First-principles data

According to HSE03, tetragonal CrNbO4 (No. 109) has a largest spin moment on one atom of 2.868 μB.
According to r²SCAN, the rhombohedral NaCrSe2(11-20) surface (No. 166) (7.6 Å thick film) has a largest spin moment on one atom of 3.247 μB.
At the LDA level, a sheet of CrPS4 (C2/m) (2 layers) shows a largest spin moment on one atom of 2.600 μB and a hole mass (harmonic mean over directions) of 0.887 m_e.
At the PBEsol level, a neutral O vacancy (site 1 of 2) in monoclinic Na5ReO6 (No. 12) (cell size N_atoms = 36) (remark: doubtful) shows a largest spin moment on one atom of 0.333 μB.
At the PBEsol level, a Pt substitutional on Ir (site 1 of 5) in trigonal Ru2Ir5Co5 (No. 156) (Pt doping level: 20%) shows a largest spin moment on one atom of 1.825 μB.
At the PBE level, the orthorhombic TaTiO4(010) surface (No. 65) (6.8 Å thick film) shows a largest spin moment on one atom of 0.742 μB.
According to PBEsol, orthorhombic Rh2CoNiTi3Al (No. 38) (remark: doubtful) has a largest spin moment on one atom of 0.868 μB.
At the r²SCAN level, rhombohedral NiFeSb (No. 160) shows a largest spin moment on one atom of 3.294 μB.
At the HSE06 level, Li3FeCo2O6 (C2/m) shows a largest spin moment on one atom of 4.013 μB.
At the PBE level, a neutral Ni vacancy in ilmenite NiTiO3 (R-3) (40-atom cell) shows a largest spin moment on one atom of 1.396 μB.
At the HSEsol level, tetragonal VNbO4 (No. 119) shows a largest spin moment on one atom of 1.848 μB.
At the LDA+U level, orthorhombic CrOCl (No. 59) shows a largest spin moment on one atom of 2.913 μB.
At the r2SCAN+rVV10 level, a sheet of rhombohedral CrCl3 (R-3) (1 layer) shows a largest spin moment on one atom of 2.702 μB.
According to PBEsol, tetragonal MnFe2Al (No. 139) has a largest spin moment on one atom of 2.151 μB.
At the optB88-vdW level, a neutral Sb vacancy (site 1 of 2) in rhombohedral Al7P3As2Sb2 (No. 160) (cell size N_atoms = 56) shows a largest spin moment on one atom of 0.207 μB.
According to PBEsol, the rhombohedral CdMnSSe(11-20) surface (No. 160) (3.8 Å thick film) (remark: not the ground state) has a largest spin moment on one atom of 4.107 μB.
According to HSEsol, orthorhombic CrSnO4 (No. 65) has a largest spin moment on one atom of 2.288 μB.
At the r²SCAN level, a two-dimensional crystal of TiCl3 shows a largest spin moment on one atom of 0.811 μB.
At the rev-vdW-DF2 level, a sheet of Cr3CoS4Br4 (Amm2) (1 layer) shows a largest spin moment on one atom of 2.808 μB.
At the HSE06 level, the orthorhombic Nb2WVO8(010) surface (No. 35) (10.2 Å thick film) (remark: not the ground state) shows a largest spin moment on one atom of 1.854 μB.
At the LDA level, a (001) film of CaGe (about 8 Å thick, with Gd for the outermost Ca) shows a largest spin moment on one atom of 6.876 μB.
According to PBE, monoclinic LiCrO2 (No. 12) has a largest spin moment on one atom of 2.292 μB. Measurements on LiCrO2 (R-3m) find an ordered moment of 2.68 μB (for Cr, neutron diffraction).
At the PBE level, triclinic NaLiCr2O4 (No. 2) shows a largest spin moment on one atom of 2.312 μB.
At the r²SCAN level, a two-dimensional crystal of 2H-VTe2 (4L) shows a largest spin moment on one atom of 1.172 μB.